| Crystal | Symmetry | Case | Functional | Remark | Result | expt. |
|---|---|---|---|---|---|---|
| rhombohedral Ga₂SeTe₂ | R3̄m, rhombohedral | - | LDA | - | compression modulus 49 GPa | Ga2SeTe2 (defect zincblende, aperiodic 2D vacancy structures, F-43m): bulk modulus = 38 GPa (powder, 300 K, high-pressure X-ray diffraction in diamond anvil cell) |
| Cd5OSe4 | I-4m2 | on the lattice of Cd5OS4 | r²SCAN | - | mean NN distance 2.450 Å; avg. NN distance at the Se site (4 neighbors) 2.563 Å | - |
| tetragonal ordered Zr₀.₅Ti₃.₅AuAg | I4mm, tetragonal | ε_biax = +2.25% in the (001) plane | PBEsol | - | electronic DOS in a window of about ±0.4 eV centered on the Fermi energy 0.744 states/eV per atom; ΔE vs. the undeformed cell 4.485 meV per atom; mean in-plane normal stress in the tension-positive convention 1.983 GPa | - |
| triclinic ordered PtSe₀.₁₂₅S₀.₈₇₅ | P1, triclinic | - | Hartree-Fock | - | computed electronic band gap 8.99 eV | - |
| rhombohedral InB₄N₃P₂ | R3m, rhombohedral | - | revTPSS | - | electronic DOS in a window of about ±0.2 eV centered on the Fermi energy 0.085 states/eV per atom | - |
| SiSe2 | P21/c | -2% uniaxial strain along [010] | r²SCAN | - | V/N 26.6 Å^3/atom | unstrained SiSe2 (Ibam): volume = 28.25 Å³/atom (diffraction) |
| cubic HoMg₂ | Fd3̄m, cubic | - | PBEsol | - | V/N 25.8 Å^3/atom | - |
| Nb3ZrSi2Sn2 | P-6m2 | - | r²SCAN | - | mass per unit volume 6.939 g/cm3; mean NN distance 2.620 Å; cell parameter a 3.676 Å; lattice parameter c 27.14 Å; avg. NN distance at the Zr site (3 neighbors) 2.619 Å | - |
| CdIn2HfO6 | P-6m2 | - | SevenNet-0 (machine-learned potential) | - | formation energy per atom -1.86 eV per atom | - |
| cubic Rb₂CsRuF₆ | Fm3̄m, cubic | - | HSE06 | - | largest local magnetic moment (spin contribution) 0.872 μB | - |
| orthorhombic Pd₂AgCu₃ | Fddd, orthorhombic | - | r²SCAN | - | formation energy per atom -0.05 eV per atom | - |
| tetragonal ordered AlP₀.₄As₀.₆ | I4̄m2, tetragonal | under 4 GPa pressure | AM05 | - | computed electronic band gap 1.28 eV | - |
| hexagonal VPtAl | P6₃/mmc, hexagonal | collinear AFM, moments changing sign from one (0001) plane to the next | PBEsol | - | cell parameter a 4.365 Å; lattice parameter c 5.182 Å; mass per unit volume 10.61 g/cm3; mean NN distance 2.544 Å | - |
| Nb3Ru | Pm-3n | - | PBEsol | - | reflectance at 589 nm 69.19 %; extinction coefficient κ (λ = 589 nm) 5.210; index of refraction at 193 nm 1.282; extinction coefficient κ (λ = 193 nm) 2.963 | - |
| tetragonal Ti₅MoSi₂ | P4̄m2, tetragonal | - | PET-OMat-S (machine-learned potential) | - | min. optical phonon freq. at Γ (imag. as negative) 146.3 cm⁻¹ | - |
| CuMoO₄-III | P1̄, triclinic | - | vdW-DF-cx+U | - | net magnetic moment μ 0.17 μB per atom | - |
| monoclinic C₆H₈N₂O₃ | C2/c, monoclinic | under 6 GPa pressure | PET-OMAD-S+D3(BJ) (machine-learned potential) | - | V/N 7.0 Å^3/atom | C6H8N2O3 (C2/c) at ambient pressure: volume = 9.15 Å³/atom (120 K, diffraction) |
| monoclinic Co₂NiCu₂Al₅ | Cm, monoclinic | fixed Ru₂NiCu₂Al₅ cell | optB86b-vdW | - | electronic DOS in a window of about ±0.2 eV centered on the Fermi energy 0.510 states/eV per atom | - |
| tetragonal PbZnS₂ | P4/mmm, tetragonal | - | SOGGA | - | computed electronic band gap 0.00 eV | - |
| rhombohedral W₂NiAl₃ | R3̄m, rhombohedral | - | SevenNet-0 (machine-learned potential) | - | compression modulus 193 GPa | - |
| rhombohedral Ag₄Sn₃Se₈ | R3̄m, rhombohedral | ε_biax = -0.8% in the (112̄0) plane | LDA | - | electronic DOS in a window of about ±0.4 eV centered on the Fermi energy 0.320 states/eV per atom | - |
| Cu3AuSn6 | R-3m | -3% uniaxial strain along [0001], other dimensions held | vdW-DF2 | - | electronic DOS in a window of about ±0.2 eV centered on the Fermi energy 0.404 states/eV per atom | - |
| LuGaCl6 | C2 | - | DD-r2SCANH | - | strong-absorption onset (α = 10 μm⁻¹) 6.960 eV; reflectance at 589 nm 7.225 %; index of refraction at 589 nm 1.735; extinction coefficient κ (λ = 589 nm) 0.000; index of refraction at 193 nm 2.019; extinction coefficient κ (λ = 193 nm) 0.000 | - |
| tetragonal Ca₃BiClBr₂ | P4/mmm, tetragonal | - | PBEsol | - | hole effective mass m_h* harmonically averaged over directions 0.285 mₑ; Hill-averaged shear modulus G_H 20.23 GPa; E_VRH 50.23 GPa; C11 78.81 GPa; C12 10.25 GPa | - |
| Sn2Si5C | P3m1 | - | PBEsol | - | electronic DOS in a window of about ±0.2 eV centered on the Fermi energy 0.288 states/eV per atom | - |
| orthorhombic LiVNO | Pmmn, orthorhombic | - | PET-OMAD-S (machine-learned potential) | - | Hill-averaged shear modulus G_H 119.3 GPa; E_VRH 289.3 GPa; ν_VRH 0.213; longitudinal sound speed in the polycrystalline material 8.557 km/s; v_t (polycrystal) 5.170 km/s; elastic Debye temperature θ_D 844.7 K | - |
| hexagonal NaNbTe₂ | P6̄m2, hexagonal | - | r²SCAN | doubtful | hole effective mass m_h* harmonically averaged over directions 0.884 mₑ | - |
| hexagonal La₃Pt₂CuIn₃ | P6̄2m, hexagonal | shear strain of +3% between the [0001] and [11̄00] directions | r²SCAN | - | computed electronic band gap 0.00 eV | - |
| tetragonal Hf₄WN₄ | I4/m, tetragonal | - | PBEsol | - | computed electronic band gap 0.00 eV | - |
| tetragonal ordered SrZr₀.₇₅Hf₀.₂₅O₃ | P4/mmm, tetragonal | under 2 GPa pressure | PBEsol | - | V/N 13.9 Å^3/atom | - |
| rhombohedral LaCoH₆ | R3̄m, rhombohedral | - | PBEsol | doubtful | hole effective mass m_h* harmonically averaged over directions 4.434 mₑ | - |
| triclinic BaBiSe₃ | P1̄, triclinic | - | PBEsol | - | formation energy per atom -0.90 eV per atom | - |